Computed values

| Crystal | Symmetry | System | Theory | Remark | Result | experiment |
|---|---|---|---|---|---|---|
| HgGeSe2 | - | sheet, two layers, turned 180°, Se over Se | LDA | doubtful | E_vac − E_VBM 5.72 eV | - |
| ordered In0.5Ga0.5S | - | ultrathin sheet, 2L, θ = 180°, S atop Ga | HSE06@PBE | doubtful | electron affinity (EA) 3.95 eV | - |
| gallium selenide | - | ultrathin sheet | PBE+D3(BJ) | - | enthalpy of formation -0.50 eV/atom | - |
| ZnAl2S4 | - | sheet | vdW-DF-cx | doubtful | E_vac − E_F 3.16 eV | - |
| CrFeCN | P3m1 | (2,2) superlattice | PBE | - | ρ_calc 5.703 g/cm^3; mean nearest-neighbor separation 1.933 Å; a 3.347 Å; lattice constant c 8.033 Å; mean N–neighbor distance (4 nearest neighbors) 1.952 Å; mean C–neighbor distance (4 nearest neighbors) 1.936 Å | - |
| zirconium nitride bromide | - | ultrathin sheet, two monolayers stacked with a 180° twist, bromine above bromine | PBE+D3(BJ) | - | electron affinity (EA) 4.64 eV | - |
| EuTl2 intermetallic | P63/mmc | - | PBEsol | - | ρ_calc 10.89 g/cm^3; mean nearest-neighbor separation 3.100 Å; a 5.038 Å; lattice constant c 7.781 Å; mean Eu–neighbor distance (14 nearest neighbors) 3.566 Å | a = 5.035, c = 7.964 Å (powder, diffraction) |
| SnSSe | - | sheet | r²SCAN+D3(BJ) | doubtful: it includes the strain energy of another functional's geometry | enthalpy of formation -0.44 eV/atom | - |
| ordered Al0.5Ga0.5P | P-4m2 | (3,3) superlattice | GFN1-xTB (tight binding) | - | Debye characteristic temperature from elastic data 419.5 K | - |
| Mo4NiPtAg2 intermetallic | Pmm2 | (2,2) superlattice | PBE | - | cell volume per atom 15.4 Å^3/atom | - |
| cesium tin phosphide CsSnP | P63mc | - | r2SCAN | - | effective mass of electrons 0.16 m₀ | - |
| hafnium tin sulfide HfSn3S8 | R-3m | - | r2SCAN | - | cell volume per atom 23.6 Å^3/atom | - |
| Al2TeSe | - | sheet, two layers, turned 180°, Se over a hollow | PBE+D3(BJ) | - | bilayer E_bind per unit area 0.275 J m-2 | - |
| MnCo3 | Pm-3m | - | PBEsol | doubtful | calculated band-gap energy 0.00 eV | - |
| Hf4CN3 | C2/m | - | r2SCAN | - | ρ_calc 13.59 g/cm^3; mean nearest-neighbor separation 2.255 Å; a 10.65 Å; b-axis length 3.212 Å; lattice constant c 5.566 Å; angle between the a and c axes of the conventional cell 99.96 degrees | - |
| YIrAl intermetallic | Imma | - | SevenNet-0 (machine-learned potential) | - | cell volume per atom 18.5 Å^3/atom | - |
| ordered AlP0.5As0.5 | P-4m2 | - | MACE-MPA-0 (machine-learned potential) | - | cell volume per atom 21.9 Å^3/atom | - |
| In3NPSb | P3m1 | - | PBE | - | cell volume per atom 25.6 Å^3/atom | - |
| rubidium yttrium fluoride RbYF4 | R-3m | - | SevenNet-l3i5+D3(BJ) (machine-learned potential) | - | cell volume per atom 17.3 Å^3/atom | - |
| indium monoselenide | - | ultrathin sheet | PBE+D3 | - | calculated smallest valence-to-conduction band gap at the same k-point 1.636 eV | - |
| molybdenum ditelluride | - | ultrathin sheet, two monolayers stacked with a 180° twist, tellurium over hollow sites | rev-vdW-DF2 | - | a 3.550 Å; mean nearest-neighbor separation 2.738 Å; vertical distance between the top and bottom atoms 10.87 Å; interlayer separation d (center to center) 7.237 Å | - |
| cesium silver gold oxide Cs2AgAuO2 | C2/m | (1,1) superlattice | HSE06@PBE | - | calculated band-gap energy 2.45 eV | - |
| calcium magnesium silicide | Pnma | - | PBE | - | enthalpy of formation -0.44 eV/atom | - |
| CoAgCu2 intermetallic | I4/mmm | - | PBEsol | not the ground state | total magnetic moment per atom 0.37 Bohr magnetons per atom | - |
| cobalt ditelluride | - | ultrathin sheet, parallel bilayer, Te-on-Co stacking | LDA | - | E_vac − E_F 5.02 eV | - |
| cadmium iodide | - | ultrathin sheet, parallel bilayer, I-on-Cd stacking | MACE-MPA-0+D3(BJ) (machine-learned potential) | - | bilayer E_bind per unit area 0.204 J m-2 | - |
| Mn6Zn2CN | P4/mmm | - | PBE | - | a 3.810 Å; lattice constant c 7.623 Å; ρ_calc 7.300 g/cm^3; mean nearest-neighbor separation 2.055 Å; mean Zn–neighbor distance (12 nearest neighbors) 2.694 Å | - |
| Ga3SbPAs | Pm | (2,2) superlattice | PBE | - | cell volume per atom 25.2 Å^3/atom | - |
| ZrSeTe | - | sheet, two layers, turned 180°, Se over Te | LDA+SOC | - | E_vac − E_F 5.16 eV | - |
| InSbSe2Te | - | ultrathin sheet, 2L, θ = 180°, Te atop Se | RPBE+D3 | doubtful | E_vac − E_VBM 5.56 eV | - |
| TaTiRu2Rh2Co2 | Pmmm | (1,1) superlattice | PBEsol | - | ρ_calc 11.91 g/cm^3; mean nearest-neighbor separation 2.626 Å; a 3.694 Å; b-axis length 3.780 Å; lattice constant c 7.534 Å; mean Ta–neighbor distance (12 nearest neighbors) 2.661 Å | - |
| A15 V3Ni | - | - | MACE-MPA-0 (machine-learned potential) | - | enthalpy of formation -0.15 eV/atom | - |